First-principles data

Within vdW-DF-C09, chromium on the copper site (4-fold site) in α-Cu3O8V2 (No. 2) (1 out of 6) (remark: doubtful: the moment doesn't fit the electron count, so bands are partly filled on this k-mesh) is found to have a calculated widest gap near the Fermi level of 1.051 eV and a calculated gap between filled and empty levels of 0.000 eV. When undoped Cu3O8V2 (P-1) is measured, the band gap is 2.18 eV (powder, diffuse reflectance).
The (11-20) surface of Al2BP2As (P3m1) (7.4 Å film) was studied in PBEsol+D3(BJ) (remark: doubtful: it includes the strain energy of another functional's geometry), where its surface energy equals 1.19 J/m2.
Ni3PdSi4 (No. 107) was studied in DFT (PBEsol), where its energy of formation equals -0.52 eV/atom.
Within PBEsol+SOC, ClNdTe (No. 129) is found to have a density of states within about 0.2 eV of the Fermi level of 1.474 states/eV per atom, a largest spin moment on one atom of 2.958 μB and a largest orbital moment on one atom, in size of 1.934 μB.
Within HSE06+D3, a free-standing 2D crystal of GeI2La2 (No. 166) (2-layer) is found to have a calculated smallest direct gap of 0.830 eV and a hole mass (harmonic mean over directions) of 0.608 m_e.
Within hybrid DFT (HSE06), a neutral potassium vacancy in B2K2Se7 (No. 2) (supercell size: 44 atoms) is found to have a calculated widest gap near the Fermi level of 2.554 eV and a calculated gap between filled and empty levels of 0.000 eV.
GeSc6Sn2 (No. 157) was studied in DFT (r2SCAN), where its lattice constant a equals 7.734 Å and its lattice constant c equals 3.930 Å.
A neutral Sn-on-Se antisite (next to 6 Pb) in Pb2Cd2SnSe5 (C2/m) (30-atom cell) was studied in r2SCAN+rVV10 (remark: doubtful: the moment doesn't fit the electron count, so bands are partly filled on this k-mesh), where its net spin moment of the cell equals 0.877 μB and its largest spin moment on one atom equals 0.084 μB.
Within DFT (PBEsol), CGaZr2(11-20) surface (No. 166) (6.6 Å thick film) is found to have a work function of 3.12 eV.
Within hybrid DFT (HSE06), the (10-10) surface of Fe2Co2PtNi (P-3m1) (3.5 Å film) is found to have a work function of 3.76 eV.
The (100) surface of LiSrBi (Pnma) (4.0 Å film) was studied in DFT (PBEsol) (remark: doubtful: the cells may differ in a second way, such as a distortion that only some of them made, so their differences needn't come from the stated change), where its surface energy equals 0.58 J/m2.
A neutral palladium antisite on the tantalum site in PdTa3 (No. 223) (in the palladium-rich limit, using a cell of 32 atoms) was studied in r2SCAN+SOC, where its defect formation energy equals -0.23 eV.